{"formula": "hexagonal Sc4GeC2Bi", "sg": "P-6m2", "case": "neutral C monovacancy, supercell size: 32 atoms, reference: pure elements", "xc": "r²SCAN", "defect formation energy [eV]": 2.2}
{"formula": "tetragonal MgZr2Pt2", "sg": "P4/mbm", "case": "neutral interstitial H, supercell size: 30 atoms, reference: pure elements", "xc": "PET-OMAD-S (machine-learned potential)", "defect formation energy [eV]": -0.4}
{"formula": "tetragonal TiMnRh2", "sg": "P4/mmm", "case": "(110) surface plane, slab thickness = 4.3 Å", "xc": "HSE06", "largest atomic spin magnetic moment [μ_B]": 4.327}
{"formula": "monoclinic Sr2ZnTeO6", "sg": "C2/m", "xc": "revM11", "calculated width of the largest electronic gap close to EF [eV]": 8.976, "calculated electronic gap between occupied and empty levels [eV]": 8.976, "expt.": "band gap = 4.14 eV (powder, 298 K, diffuse reflectance)"}
{"formula": "trigonal InSnVBr6", "sg": "P312", "case": "substitutional Cl on the Br site, site fraction 1/18", "xc": "PBEsol", "total magnetization of the cell [μ_B]": 6, "largest atomic spin magnetic moment [μ_B]": 2.000}
{"formula": "hexagonal LiAgC2", "sg": "P-6m2", "case": "(11-20) surface plane, slab thickness = 3.8 Å", "xc": "HLE16", "valence band maximum below the vacuum level [eV]": 7.4}
{"formula": "orthorhombic V3GaC", "sg": "Cmcm", "case": "(110) surface plane, slab thickness = 8.5 Å", "xc": "PBEsol", "work function [eV]": 3.7}
{"formula": "orthorhombic Mg2CdSe2Te", "sg": "Cmc21", "case": "(100) surface plane, slab thickness = 13.0 Å", "xc": "r²SCAN", "surface formation energy [J m-2]": 0.5}